{"formula": "Cu2GaAlO4", "sg": "Pnnm", "case": "-3% biaxial strain in the (001) plane", "xc": "HSEsol", "computed bandgap [eV]": 3.29, "experiment": "unstrained CuAl0.5Ga0.5O2 (alloy, R-3m): band gap = 2.84 eV (optical absorption)"}
{"formula": "rhombohedral HfTiCSi", "sg": "R3m, rhombohedral", "xc": "PBE+SOC", "density of states within about 0.2 eV of the Fermi energy [states/eV per atom]": 0.410, "average electron speed at the Fermi level [10⁵ m/s]": 4.656}
{"formula": "In7P5As2", "sg": "Imm2", "case": "Imm2 order with 43% unlike pairs", "xc": "PBEsol", "average volume per atom [Å3/atom]": 26.2}
{"formula": "hexagonal Li6PBi", "sg": "P-6m2, hexagonal", "case": "(0001) in-plane biaxial strain of -0.75%", "xc": "PET-OMAD-S (machine-learned potential)", "softest optical mode frequency at q = 0 (negative if unstable) [cm-1]": 78.42}
{"formula": "hexagonal K5AuPSb", "sg": "P6_3mc, hexagonal", "xc": "LDA", "crystallographic density D_x [g/cm³]": 3.421, "mean nearest-neighbor separation [angstrom]": 2.967, "lattice parameter along the a axis [angstrom]": 5.645, "c [angstrom]": 19.18, "average distance from the Sb site to the atoms in its nearest-neighbour shell [angstrom]": 2.666}
{"formula": "vacancy-ordered double perovskite cesium palladium(IV) bromide", "xc": "PBEsol", "softest optical mode frequency at q = 0 (negative if unstable) [cm-1]": 43.14}
{"formula": "ZrTi3Si3Ge", "sg": "Pm", "case": "+1.2% biaxial strain in the (001) plane", "xc": "PET-OMat-S (machine-learned potential)", "E(ε) − E(0) [meV atom⁻¹]": 3.555, "mean biaxial stress (tension positive) [GPa]": 2.908}
{"formula": "α-trisilicon tetranitride", "case": "ε = -1.5% along [0001], all other strain components zero", "xc": "PBEsol", "mean nearest-neighbor separation [angstrom]": 1.723, "shortest Si–X distance (X in the first shell) [angstrom]": 1.716, "distance from Si to its farthest first-shell neighbor [angstrom]": 1.743}
{"formula": "orthorhombic Cu3TaAs2I2", "sg": "Cmm2, orthorhombic", "case": "at 1.5 GPa", "xc": "PET-MAD-S 1.6 (machine-learned potential)", "average volume per atom [Å3/atom]": 24.2}
{"formula": "cubic Li3Ge", "sg": "Fm-3m, cubic", "xc": "r2SCAN", "elastic tensor component C44 [GPa]": 45.75, "isotropic Poisson ratio (VRH)": 0.211}
{"formula": "tungsten(IV) telluride", "case": "two-dimensional crystal, uniaxial strain ε_yy = -1.6%, y in-plane and ⊥ shortest lattice vector", "xc": "PW91", "conduction band minimum below the vacuum level [eV]": 3.63}
{"formula": "In2AlGaAs4", "sg": "Pm", "xc": "PBEsol", "shortest Al–X distance (X in the first shell) [angstrom]": 2.447, "distance from Al to its farthest first-shell neighbor [angstrom]": 2.474}
{"formula": "orthorhombic Cd2HgF6", "sg": "Immm, orthorhombic", "case": "(100) in-plane biaxial strain of -1%", "xc": "LDA", "average volume per atom [Å3/atom]": 12.7}
{"formula": "monoclinic Ge11Sn", "sg": "Cm, monoclinic", "xc": "PBE", "crystallographic density D_x [g/cm³]": 5.088, "mean nearest-neighbor separation [angstrom]": 2.507, "lattice parameter along the a axis [angstrom]": 21.45, "unit-cell parameter b [angstrom]": 4.136, "c [angstrom]": 7.164, "β (conventional cell) [°]": 109.5}
{"formula": "cubic Rb2KFeF6", "sg": "Fm-3m, cubic", "xc": "PBE", "average volume per atom [Å3/atom]": 18.4, "experiment": "volume = 17.44 Å³/atom (293 K, diffraction)"}
{"formula": "monoclinic Sn2Hg6Se5Te3", "sg": "Pm, monoclinic", "xc": "rVV10", "density of states within about 0.4 eV of the Fermi energy [states/eV per atom]": 0.342}